First-principles data

crystal & space group & case & method & remark & atomic volume [A^3/atom] & experiment \\
\hline
CdPtSn₂O₆ & #65 & - & DFT (PBEsol) & - & 13 & - \\
ordered W₀.₅Mo₀.₅Si & #44 & - & r2SCAN meta-GGA & - & 15 & - \\
CdMg4S2Se3 & R3m & - & DFT (PBEsol) & - & 25 & - \\
TiIrCu₂ & #123 & - & PET-OMat-S (machine-learned potential) & - & 13 & - \\
Cd4Te3O & P-43m & - & PET-OMat-S (machine-learned potential) & - & 30 & - \\
CaAl₂Se₄ & #66 & - & r2SCAN meta-GGA & - & 25 & - \\
V₂CIn & #194 & - & r2SCAN meta-GGA & - & 13 & - \\
ordered In₀.₂Ga₀.₈Sb & #160 & - & SG4 & - & 30 & - \\
Cs₂KCuF₆ double perovskite & - & - & HSE12 & - & 18 & - \\
Ga6P3SbAs2 & Cm & - & DFT-LDA & - & 22 & - \\
Mg₂GeSiN₄ & #82 & - & PET-OMat-S (machine-learned potential) & - & 11 & - \\
Mg₂Sc₃AlO₈ & #166 & - & DFT (PBEsol) & - & 11 & - \\
ZnSiPSb & #9 & -1.5% equibiaxial strain in (001) & r2SCAN meta-GGA & - & 22 & - \\
RuCuBi₂O₆ & #146 & under 2 GPa pressure & DFT (PBEsol) & not the ground state & 12 & - \\
Pt₂PdZn₄ & #139 & - & r2SCAN+SOC & - & 15 & - \\
AlPbP & #156 & - & DFT (PBEsol) & - & 25 & - \\
HfTi₂GeO₈ & #44 & - & HSE06 hybrid DFT & - & 11 & - \\
SrCaN4 & C2 & - & DFT (PBEsol) & - & 14 & - \\
ordered Ga₀.₇₅Al₀.₂₅ & #221 & - & r2SCAN meta-GGA & - & 17 & - \\
Mg₆NPSb₂ & #225 & - & DFT (PBEsol) & - & 19 & - \\
Ca2MgPd2 & Immm & - & r2SCAN meta-GGA & - & 23 & - \\
TiNb₃Si₈ & #8 & - & r2SCAN meta-GGA & - & 15 & - \\
Ta₃In & #123 & - & optB88-vdW & - & 19 & - \\
Sn2Si3C4Ge & R3m & - & r2SCAN meta-GGA & - & 14 & - \\
CaIn₂SiGe & #12 & - & PET-MAD-S 1.6 (machine-learned potential) & - & 25 & - \\
rock salt TiC & #225 & uniaxial [001] strain of -0.75% & HSE03 & - & 10 & unstrained TiC (Fm-3m): volume 10.13 Å³/atom (diffraction) \\
Mg2Hg2ZnS5 & R3m & -2.25% biaxial strain in the (11-20) plane & DFT (PBEsol) & - & 22 & - \\
Ba₃OSe₂ & #164 & - & DFT (PBEsol) & - & 30 & - \\
ordered YSi₁.₅Ge₀.₅ & #20 & - & BEEF-vdW & - & 20 & - \\
K₂CaCdBiSb & #24 & - & PBE0 & - & 36 & - \\
Rh₂CuAl₉ & #164 & - & r2SCAN meta-GGA & - & 14 & - \\
SrCaMgPAs & #36 & under 1.5 GPa pressure & MACE-MPA-0 (machine-learned potential) & - & 25 & - \\